DFT results

According to PBEsol, tetragonal Cd2Pb2Se2TeS (P4/mmm) has an atomic volume of 25.9 Å³/atom. At the r2SCAN+D3(BJ) level, ZnGa2S4 (R-3m) shows an atomic volume of 20.0 Å³/atom. According to PBEsol, hexagonal AlB2 (P6/mmm) (-4.5% isotropic strain within the (0001) plane) has an atomic volume of 7.8 Å³/atom. According to PET-OMat-S (machine-learned potential), TiOCl2 (P4/mmm) has an atomic volume of 22.0 Å³/atom. According to PET-OMat-S (machine-learned potential), tetragonal Sn2Pb2Se3S (I4/mmm) has an atomic volume of 28.3 Å³/atom. At the PBEsol level, rhombohedral ZnHgSe2 (R3m) (-2% isotropic strain within the (0001) plane) shows an atomic volume of 24.9 Å³/atom. According to PBE, L10 MnPd (P4/mmm) has an atomic volume of 14.8 Å³/atom. Measurements on it find a volume of 14.84 Å³/atom (diffraction). At the SCAN level, La2MgTl (Fm-3m) shows an atomic volume of 30.8 Å³/atom. At the PBEsol level, tetragonal ScCsBr2Cl (P4/mmm) (+0.75% isotropic strain within the (110) plane) shows an atomic volume of 29.3 Å³/atom. According to GFN1-xTB (tight binding), Zr2WMoS8 (Pm) (remark: doubtful: it relaxed to a cell whose proportions differ from the given one's by over 8%) has an atomic volume of 19.1 Å³/atom. According to PBE, monoclinic GaInAs2 (Cm) has an atomic volume of 26.6 Å³/atom. According to PET-OMat-S (machine-learned potential), TaNb2VO10 (Amm2) (+1% biaxial strain in the (100) plane) has an atomic volume of 17.4 Å³/atom.